First-principles data

We ran PBE+D3(BJ) on Sn3S4Se2 (P3m1, no. 156) (+3.6% equibiaxial strain in (0001), other strain components zero) and found that its mean nearest-neighbor separation is 2.661 Å, its smallest first-neighbour distance of sulfur is 2.635 Å and its longest S bond length in the first coordination shell is 2.646 Å.
When the cesium magnesium manganese fluoride Cs4Mg3MnF12 (R-3m, no. 166) is calculated with r2SCAN, the max. atomic spin moment ms is 4.640 μ_B.
Measurements on In2O3 (cubic, Ia-3) find a band gap of 2.8 eV. When the indium oxide In2O3 (R-3, no. 148) is calculated with HSEsol, the calculated lowest direct band-gap energy E_dir is 2.639 eV.
When unstrained MnS (F-43m) is measured, the volume is 21.95 Å³/atom (diffraction). When the manganese sulfide MnS (P63/mmc, no. 194) (under uniaxial strain of -1.2% in the [0001] direction) is calculated with PET-OMat-S (machine-learned potential), the cell volume per atom is 14.9 Å3/atom.
When ordered In0.5Al0.5BSb2 (Cm, no. 8) (biaxial ε∥ = -1%, (001) plane) is calculated with PBEsol, the a-axis lattice constant is 13.87 Å, the cell parameter along the b axis is 3.996 Å, the lattice constant c is 7.079 Å, the density is 5.575 g/cm3, the mean nearest-neighbor separation is 2.393 Å and the smallest first-neighbour distance of antimony is 2.260 Å.
Measurements on HfSi (Pnma) at ambient pressure find a density of 10.28 g/cm³ (X-ray). We ran PBE on the hafnium silicide HfSi (P63/mmc, no. 194) (external pressure of 6 GPa) and found that its a-axis lattice constant is 3.655 Å, its lattice constant c is 6.627 Å, its density is 8.949 g/cm3, its mean nearest-neighbor separation is 2.683 Å, its smallest first-neighbour distance of hafnium is 2.683 Å and its longest Hf bond length in the first coordination shell is 2.683 Å.
When ordered In0.5Ga0.5P0.5As0.5 (R3m, no. 160) (biaxial ε∥ = -0.5%, (0001) plane) is calculated with PET-OMat-S (machine-learned potential), the lowest zone-centre optic mode frequency (negative when imaginary) is 52.75 1/cm.
In experiments on unstrained MnZn3 (α), the ordered moment is 2.5 μB (for Mn, neutron diffraction). We ran LDA on MnZn3 intermetallic (P4/mmm, no. 123) (biaxial ε∥ = +0.8%, (001) plane) and found that its density of electronic states g(E) within roughly 0.4 eV on either side of the Fermi level is 0.388 states/eV per atom, its max. atomic spin moment ms is 2.940 μ_B, its E(ε) − E(0) is 0.758 meV per atom and its ⟨σ∥⟩ (tension positive) is 1.167 GPa.
We ran PBE+D3(BJ) on SnSSe (R3m) and found that its heat of formation is -0.21 eV per atom.
We ran PBEsol on GeSi2N4 (Cc) (-2.25% biaxial strain in the (001) plane, other dimensions held) (remark: doubtful) and found that its electron band mass is 0.71 m₀.
When the magnesium vanadium nitride Mg4VN4 (P-43m, no. 215) (biaxial ε∥ = +2.4%, (110) plane) is calculated with HSE06, the net magnetization is 0.11 μB/atom.
When anti-Ruddlesden-Popper Ca4Sb2O (I4/mmm, no. 139) (same cell size and shape as Ca4Bi2O) is calculated with r2SCAN+rVV10 (remark: without LO-TO splitting), the highest Γ-point phonon frequency is 328 1/cm.
When GeScGaSe4 (I-4m2, no. 119) is calculated with PBE, the density of electronic states g(E) within roughly 0.2 eV on either side of the Fermi level is 0.290 states/eV per atom.
When ZnSiN2 (P3m1, no. 156) is calculated with PET-OMAD-S (machine-learned potential) (remark: without LO-TO splitting), the highest Γ-point phonon frequency is 1003 1/cm.
We ran LDA on ordered Sn0.75Ge0.25O (Cm, no. 8) (external pressure of 4 GPa) and found that its hole effective mass (harmonic mean over directions) is 0.862 m₀.
We ran r2SCAN on ordered Hf0.5Zr0.5GeO4 (I-4, no. 82) (-3% equibiaxial strain in (001), other strain components zero) and found that its ⟨σ∥⟩ (tension positive) is -21.24 GPa.
Experimentally, In0.5Al0.5N (alloy, wurtzite, P63mc) has an optical gap of 2.56 eV (film, sputtered on sapphire, degenerate n-type 10^20-10^21 cm-3, Burstein-Moss shifted). When ordered In0.5Al0.5N (R-3m, no. 166) is calculated with HSE06@PBE, the calculated electronic band gap is 3.04 eV.
When the tantalum nitride Ta3N5 (Imm2, no. 44) (biaxial ε∥ = +3%, (001) plane) is calculated with GLLB-SC (remark: doubtful), the electron band mass is 1.75 m₀.
When ordered GaP0.5As0.5 (P3m1, no. 156) (P3m1 configuration, 17% heteroatomic pairs) is calculated with LDA, the cell volume per atom is 20.8 Å3/atom.
In experiments on unstrained InS (orthorhombic, Pnnm), the smallest direct gap is 2.58 eV (single crystal, 10 K, optical absorption). When the indium sulfide InS (P-6m2, no. 187) (biaxial ε∥ = +1.5%, (0001) plane) is calculated with LDA, the calculated lowest direct band-gap energy E_dir is 0.318 eV.
When the niobium nitride NbN (P63/mmc, no. 194) (same cell size and shape as HfN) is calculated with PBEsol (remark: without LO-TO splitting), the highest Γ-point phonon frequency is 608 1/cm.
We ran PET-OMat-S (machine-learned potential) on InBAsP (Pmm2) and found that its cell volume per atom is 19.3 Å3/atom.
We ran r2SCAN on BeSeO4 (I-4) and found that its Voigt–Reuss–Hill shear modulus is 29.09 GPa, its modulus of elasticity (Hill average) is 67.69 GPa, its elastic stiffness coefficient c11 is 75.50 GPa, its elastic stiffness coefficient c12 is -12.35 GPa and its elastic stiffness coefficient c13 is 28.99 GPa.
We ran HSE06@PBE on YAlO3 (C2/m) and found that its calculated electronic band gap is 5.82 eV.
When the tantalum tin oxide TaSnO4 (Cmmm, no. 65) (external pressure of 3 GPa) is calculated with AM05, the cell volume per atom is 12.5 Å3/atom.
When TbNiSb (F-43m) is calculated with PET-OMat-S (machine-learned potential), the heat of formation is -0.90 eV per atom.
We ran TPSS on the tantalum germanide TaGe2 (Fddd, no. 70) (remark: doubtful: it includes the strain energy of another functional's geometry) and found that its heat of formation is -0.27 eV per atom.
Experiment gives NiCO3 (R-3c) a = 4.609, c = 14.737 Å (gaspeite) and a density of 4.388 g/cm³ (gaspeite). We ran PBE on NiCO3 (R-3c) and found that its a-axis lattice constant is 4.634 Å, its lattice constant c is 14.90 Å, its density is 4.266 g/cm3 and its mean nearest-neighbor separation is 1.455 Å.
When the chromium copper carbide Cr2Cu2C (P4/mmm, no. 123) is calculated with PET-OMat-S (machine-learned potential) (remark: not the ground state), the Voigt–Reuss–Hill shear modulus is 83.80 GPa, the modulus of elasticity (Hill average) is 209.7 GPa, the elastic stiffness coefficient c11 is 291.5 GPa, the elastic stiffness coefficient c12 is 66.34 GPa, the elastic stiffness coefficient c13 is 47.22 GPa and the elastic stiffness coefficient c33 is 363.4 GPa.
When the scandium cobalt telluride Sc6CoTe2 (P-62m, no. 189) is calculated with LDA, the heat of formation is -0.76 eV per atom.
Experiment gives Ni2Si (P63/mmc) a volume of 10.51 Å³/atom (diffraction). We ran MACE-MPA-0 (machine-learned potential) on Ni2Si (Fm-3m) and found that its cell volume per atom is 12.6 Å3/atom.
When unstrained Cs2SnCl6 (Fm-3m) is measured, the volume is 30.77 Å³/atom (diffraction). When vacancy-ordered double perovskite Cs2SnCl6 (biaxial ε∥ = -1.5%, (001) plane) is calculated with PBEsol, the cell volume per atom is 30.3 Å3/atom.